When Sn2WO5 [No. 14] is calculated with r2SCAN+rVV10, the compression modulus is 33 GPa.

We ran the study of doping limits (r2SCAN+rVV10, against HSE06's band edges) on ordered In0.9Al0.1Sb0.2As0.8 [No. 81] and found that its p-type dopability limit above the valence band edge is -0.43 eV and its upper limit of the Fermi level under n-type doping, measured down from the CBM is -0.94 eV.

When Ac2AsN [No. 11] is calculated with G0W0@r2SCAN (with r2SCAN's spin-orbit coupling added), the calculated offset of the smallest direct gap above the band gap in G0W0 with SOC is 0.00 eV.

We ran r2SCAN+rVV10 on Na2Tb3Mg2Zr2B8 [No. 164] (remark: 4f moments left out) and found that its net magnetic moment μ is 0.00 μB per atom.

When LaYTeO6 [No. 19] is calculated with hybrid DFT (HSE06), the calculated VBM–CBM gap is 4.95 eV.

When Sr3ZnGaAsO4 [No. 129] is calculated with hybrid DFT (HSE06), the calculated Eg^dir is 1.06 eV and the calculated band-gap energy (incl. SOC) is 0.95 eV.

When the (11-20) facet of Ba2Cu3Ag14 [No. 166] is calculated with DFT (r2SCAN), the surface energy per unit area is 0.87 J m-2.

We ran the study of doping limits (r2SCAN+rVV10, against HSE06's band edges) on ordered NaTa0.5Nb0.5Te2 [No. 59] and found that its p-type dopability limit above the valence band edge is -0.11 eV and its upper limit of the Fermi level under n-type doping, measured down from the CBM is 1.01 eV.

We ran DFT (r2SCAN) on Nd3TaN4 [C2/c] (remark: 4f moments left out) and found that its net magnetic moment μ is 0.00 μB per atom.

We ran DFT (r2SCAN) on LiTiTa3N5 [C2/m] and found that its E_f is -1.44 eV per atom.

We ran DFT (r2SCAN) on WSeS [Pnma] and found that its net magnetic moment μ is 0.00 μB per atom.

We ran DFT (r2SCAN) on the (310) facet of Ti4VC4N [No. 87] and found that its vacuum work function is 4.00 eV.

When BiCoO4 [No. 13] is calculated with r2SCAN+U, the cell volume per atom is 10.8 Å³ per atom.

We ran r2SCAN+rVV10 on Ta3WS8 [Pma2] and found that its E_f is -1.09 eV per atom.

We ran r2SCAN+rVV10 on WMoS4 [Pmma] and found that its cell volume per atom is 18.1 Å³ per atom.

When K2CuAsS4 [No. 82] is calculated with hybrid DFT (HSE06), the E_f is -0.74 eV per atom.

Experimentally, SrGa2O4 (P21/c) has a volume of 14.42 Å³/atom (diffraction). When strontium gallate [No. 62] is calculated with DFT (r2SCAN), the cell volume per atom is 11.0 Å³ per atom.

We ran HSE06 (on a learned potential's structures, which DFT didn't relax again where its forces were small, with any size correction from that potential's own relaxations, and in HSE06's lattice) on LaVO3 [Pnma] (ion: H, by: interstitial, directions: 3) and found that its HSE06-calculated migration energy Em for 3D diffusion of H_i is 0.53 eV.

We ran DFT (r2SCAN) on CdAl2SnAs4 [No. 82] and found that its E_f is -0.40 eV per atom.

As measured, NaGaSi2O6 (clinopyroxene, C2/c) has a bulk modulus of 122 GPa (300 K). We ran DFT (r2SCAN) on NaGaSi2O6 [No. 60] and found that its compression modulus is 134 GPa.

We ran DFT (PBEsol) on La2TiTa3N8 [Cm] and found that its E_f is -1.43 eV per atom.

We ran DFT (r2SCAN) on GaSi23 [Pm-3n] and found that its density is 2.25 g/cm3, its decomposition energy (negative if stable) is 132 meV per atom, its E_coh is 4.46 eV per atom and its DOS at EF is 0.18 per eV per atom.

We ran HSEsol on NaZrNTe [No. 129] and found that its calculated Eg^dir is 0.35 eV, its calculated band-gap energy (incl. SOC) is 0.08 eV, its density is 4.64 g/cm3 and its decomposition energy (negative if stable) is 107 meV per atom.

We ran DFT (r2SCAN) on V3Re2Os2Al [I4/mmm] and found that its net magnetic moment μ is 0.00 μB per atom.